When Zr2CSi in R-3m is calculated with DFT-PBE, the formation enthalpy is -0.75 eV/atom.
When Cd1 O4 Sn3 in R3m, #160 (external pressure of 1 GPa) is calculated with DFT (LDA), the calculated bandgap is 0.94 eV.
When B2 C1 Hg1 Si1 in Pmn21, #31 is calculated with DFT-PBEsol, the formation enthalpy is 0.43 eV/atom.
When Cr1 N1 Si1 W1 in Pmm2, #25 (at the lattice parameters of WMoSiN) is calculated with DFT-PBE, the magnetization M is 0.27 μB per atom.
When N1 Ti1 W1 in Cm, #8 is calculated with rev-vdW-DF2, the DOS within ~0.2 eV of EF is 0.370 states/eV per atom.
We ran B3PW91 on ordered GeTe0.5Se0.5 in Pmc21, #26 and found that its calculated minimum vertical band gap is 1.225 eV.
We ran DFT-PBEsol on SiGe7 in P-43m and found that its a-axis length is 5.652 Å, its D_calc is 4.935 g/cm3, its average nearest-neighbour interatomic distance is 2.433 Å, its shortest Ge nearest-neighbour distance is 2.419 Å and its largest Ge–ligand distance in the first coordination shell is 2.457 Å.
We ran LAK on a nanosheet of Se2 Sn1 and found that its EA is 5.11 eV.
We ran PET-OMat-S (machine-learned potential) on wurtzite CuI (+2% uniaxial deformation along [0001]) and found that its V/N is 28.1 Å³ per atom. Measurements on unstrained CuI (P63mc) find a volume of 28.51 Å³/atom (diffraction).
We ran DFT-PBEsol on CdGeN2 in R3m and found that its DOS within ~0.2 eV of EF is 0.116 states/eV per atom.
When Sb2 Sn2 Te5 in P-1, #2 (39% unlike-species pairs, P-1 ordering) is calculated with PET-MAD-S 1.6 (machine-learned potential), the energy relative to the Cm ordering is 3.542 meV/atom.
We ran MACE-MPA-0 (machine-learned potential) on PtAgCuAl in Pmmm (remark: without LO-TO splitting) and found that its top zone-centre optical mode is 242 1/cm.
When Au1 In1 Pd1 Sn1 in P3m1, #156 is calculated with DFT-PBEsol (remark: without LO-TO splitting), the top zone-centre optical mode is 198 1/cm.
We ran DFT (LDA) on Ca2 F6 Sr1 in I4/mmm, #139 (under biaxial strain of +1% in the (001) plane) and found that its directionally averaged hole effective mass (harmonic mean) is 1.843 m_e, its E_strain is 1.563 meV/atom and its average in-plane stress (tensile positive) is 1.843 GPa.
When C1 Ga1 Sc3 in Pm-3m, #221 (at the lattice parameters of Sc3SnC) is calculated with RPBE, the shear modulus (VRH average) is 75.79 GPa, the E_VRH is 173.4 GPa, the elastic stiffness c11 is 186.9 GPa, the elastic stiffness c12 is 28.31 GPa, the elastic stiffness c44 is 73.53 GPa and the ν (Hill average) is 0.144.
When YLuF6 in P2/m is calculated with PET-MAD-S 1.6 (machine-learned potential), the min. optical phonon freq. at Γ (imag. as negative) is -48.17 1/cm.
We ran PBE+D3(BJ) on ordered AlSe0.5S0.5 in P-6m2, #187 (under biaxial strain of +2.25% in the (0001) plane) and found that its calculated minimum vertical band gap is 1.880 eV.
We ran DFT (LDA) on CuPt-ordered Ga0.5Al0.5As and found that its calculated minimum vertical band gap is 0.504 eV.
We ran PET-OMAD-S (machine-learned potential) on ordered AlP0.375As0.625 in R3m, #160 (under biaxial strain of +1% in the (0001) plane) and found that its E_strain is 2.174 meV/atom and its average in-plane stress (tensile positive) is 1.550 GPa.
We ran WC on F6 La1 Sc1 in P-3m1, #164 (remark: doubtful) and found that its directionally averaged hole effective mass (harmonic mean) is 1.601 m_e.
We ran rigid-ion Morse (force field) on Fe3AlO6 in R3 (-0.8% uniaxial strain along [0001]) and found that its V/N is 9.1 Å³ per atom.
We ran DFT-r2SCAN on ordered Ge0.75Si0.25 in P-6m2, #187 (+2% strain along the [0001] axis, no transverse cell relaxation) and found that its average nearest-neighbour interatomic distance is 2.427 Å, its shortest Si nearest-neighbour distance is 2.398 Å and its largest Si–ligand distance in the first coordination shell is 2.425 Å.
When Mg2 Nb1 O6 Sc1 in P4/mmm, #123 is calculated with DFT-PBEsol, the conduction-band effective mass is 0.30 m_e.
We ran DFT-PBEsol on Co1 Ni1 Si6 Ti1 in P3m1, #156 (+2% uniaxial deformation along [1-100]) and found that its V/N is 13.9 Å³ per atom.
We ran DFT-PBE on F12 Li4 Pd1 Pt1 in R-3m, #166 and found that its formation enthalpy is -1.92 eV/atom.
We ran DFT-r2SCAN on ordered Sn0.5Ge0.5 in P63mc, #186 (+2.4% uniaxial deformation along [0001]) and found that its V/N is 29.2 Å³ per atom.
When Au3 Rb1 Se2 in P-3m1, #164 is calculated with DFT-PBEsol, the directionally averaged hole effective mass (harmonic mean) is 0.359 m_e.
When N2 Nb1 Ru1 in P2/m, #10 is calculated with DFT-PBE (remark: doubtful: it includes the strain energy of another functional's geometry), the formation enthalpy is -0.17 eV/atom.
When Cr1 Hf1 N3 Zr1 in Imm2, #44 is calculated with DFT-PBEsol (remark: doubtful), the DOS within ~0.2 eV of EF is 0.423 states/eV per atom.
We ran AM05 on L12 Pt3Zn and found that its DOS within ~0.2 eV of EF is 0.840 states/eV per atom and its average Fermi velocity is 4.518 10⁵ m/s.
When Al1 Ga2 P2 Sb1 in I-4m2, #119 is calculated with PET-MAD-S 1.6 (machine-learned potential), the formation enthalpy is -0.44 eV/atom.
When Ni3 Pt1 in C2/m, #12 (+1% uniaxial deformation along [001]) is calculated with PET-OMat-S (machine-learned potential), the E_strain is 0.831 meV/atom and the uniaxial normal stress (compression negative) is 2.233 GPa.